Computed values

According to PBE+D3(BJ), fcc Al (biaxially strained by -0.5% in the (110) plane) (remark: doubtful: the k-mesh, or the interpolation on it, may be too coarse) has a V/N of 15.7 Å³/atom. As measured, unstrained Al (Fm-3m) has a volume of 16.60 Å³/atom (diffraction).

At the rev-vdW-DF2 level, rock salt CaO (-0.8% uniaxial deformation along [111]) shows a V/N of 13.9 Å³/atom. Experimentally, unstrained CaO (Fm-3m) has a volume of 13.95 Å³/atom (298 K, diffraction).